Calculated properties

Zn2Ni12CuAg (#65), biaxial ε∥ = -2.25%, (001) plane
functional: r²SCAN
density of states within about 0.4 eV of the Fermi level: 0.951 states/eV per atom
spin polarisation near the Fermi level: -62.67 %
largest spin moment on one atom: 0.658 μB

In3N2Sb (P31m), +1% uniaxial strain along [0001]
functional: HSE
density of states within about 0.4 eV of the Fermi level: 0.157 states/eV per atom

Fe3In4 (C2/m), at 12 GPa
functional: GGA-PBEsol
density of states within about 0.4 eV of the Fermi level: 0.812 states/eV per atom
largest spin moment on one atom: 1.801 μB

ScTi3N4 (#194), using the YTi3N4 cell parameters
functional: r²SCAN
density of states within about 0.4 eV of the Fermi level: 0.399 states/eV per atom
shear modulus (Hill average): 152.6 GPa
Young's modulus (Hill average): 367.8 GPa
elastic constant C11: 427.4 GPa
elastic constant C12: 104.4 GPa
elastic constant C13: 89.18 GPa

Be5Fe (#216), magnetic moments reversed on every other (111) plane
functional: mTASK
density of states within about 0.4 eV of the Fermi level: 0.337 states/eV per atom
largest spin moment on one atom: 2.501 μB

CoPtIr2Ge2Si6 (#6)
functional: r²SCAN
density of states within about 0.4 eV of the Fermi level: 0.265 states/eV per atom

ReWTe4 (#164)
functional: r²SCAN+rVV10
density of states within about 0.4 eV of the Fermi level: 0.284 states/eV per atom
spin polarisation near the Fermi level: 52.15 %
largest spin moment on one atom: 1.031 μB

ZrTeSe (#1)
functional: r²SCAN
density of states within about 0.4 eV of the Fermi level: 0.293 states/eV per atom

CrAu4 (I4/m), spins up-up-down
functional: HISS
density of states within about 0.4 eV of the Fermi level: 0.247 states/eV per atom
spin polarisation near the Fermi level: -1.70 %
largest spin moment on one atom: 4.166 μB
energy relative to the parallel start: -32.74 meV per Cr atom
lab value: CrAu4 (Au4X structure, I4/m): ordered moment 3.2 μB (for Cr, literature magnetic measurement)

WHfS2Te2 (#164), using the WMoS2Te2 cell parameters
functional: rSCAN
density of states within about 0.4 eV of the Fermi level: 0.484 states/eV per atom

ordered Mg0.5Cd0.5Zn2Rh4Si (#139)
functional: HSE
density of states within about 0.4 eV of the Fermi level: 0.249 states/eV per atom

Zr4Ir4Si3Ge (Pm), -4.5% uniaxial strain along [100], other dimensions held
functional: HISS
remark: doubtful: the cells may be in different spin or electronic states, so their differences needn't come from the stated change
density of states within about 0.4 eV of the Fermi level: 0.402 states/eV per atom
energy relative to the unstrained cell: 42.18 meV/atom
uniaxial stress, positive in tension: -18.88 GPa

WN (P63mc)
functional: GGA-PBEsol
density of states within about 0.4 eV of the Fermi level: 0.395 states/eV per atom

V4Mn5O12 (#15)
functional: mBEEF
density of states within about 0.4 eV of the Fermi level: 0.318 states/eV per atom
spin polarisation near the Fermi level: 99.99 %
largest spin moment on one atom: 4.455 μB

La2NiSn (#62)
functional: r²SCAN
density of states within about 0.4 eV of the Fermi level: 0.692 states/eV per atom

PuSi3 (#123)
functional: PBEsol+SOC
density of states within about 0.4 eV of the Fermi level: 0.909 states/eV per atom
largest spin moment on one atom: 3.778 μB
largest orbital moment on one atom, in size: 1.401 μB